DFT results

RuTiZrHfN4 (P2/m, no. 10) by PET-OMAD-S (machine-learned potential) -> average volume per atom 10 Å³ per atom
β-AlAgO2 by DFT (PBEsol) -> average volume per atom 13 Å³ per atom [experiment: volume 12.73 Å³/atom (diffraction)]
CdMgSeTe (R3m, no. 160), (10-10)-plane biaxial strain: +1% by r2SCAN meta-GGA -> average volume per atom 31 Å³ per atom
PbHgCu2Se2Te2 (C2, no. 5), [001] axis strained uniaxially by -2% by r2SCAN meta-GGA -> average volume per atom 28 Å³ per atom
Zn4S2SeTe (Pm, no. 6) by DFT (PBEsol) -> average volume per atom 22 Å³ per atom
cubic perovskite BiBaO3, under an applied pressure of 4 GPa by PET-OMat-S (machine-learned potential) -> average volume per atom 17 Å³ per atom [experiment: BiBaO3 (C2/m) at ambient pressure: volume 16.51 Å³/atom (diffraction)]
Nb2Co3Cu (R-3m), +1% biaxial strain in the (10-10) plane by HSE06 hybrid DFT -> average volume per atom 13 Å³ per atom
MoNb (C2/m, no. 12) by HSE06 hybrid DFT -> average volume per atom 16 Å³ per atom
Mo3NbHf2 (R-3m, no. 166), (0001)-plane biaxial strain: +1% by HSE06 hybrid DFT -> average volume per atom 18 Å³ per atom
Ag2KAsCl6 (R-3, no. 148) by r2SCAN meta-GGA -> average volume per atom 29 Å³ per atom
Be3MgSe4 (P-43m, no. 215), (001)-plane biaxial strain: -3% by GFN1-xTB (tight binding) -> average volume per atom 18 Å³ per atom
Cd2Mg2Cs4Sb3As (Fmm2, no. 42), under an applied pressure of 0.5 GPa by DFT (PBEsol) -> average volume per atom 33 Å³ per atom
CuIr3Hf2Si4 (P-4m2, no. 115) by OFR2 -> average volume per atom 15 Å³ per atom
Ta2LiNaO6 (R3, no. 146), R3 atomic arrangement with 50% mixed pairs by HSE06 hybrid DFT -> average volume per atom 12 Å³ per atom
Y5Sn3 (P63/mcm) by r2SCAN meta-GGA -> average volume per atom 29 Å³ per atom [experiment: volume 28.03 Å³/atom (diffraction)]
Mn2VGe (P4/mmm, no. 123), (100)-plane biaxial strain: -1.2% by OFR2 -> average volume per atom 11 Å³ per atom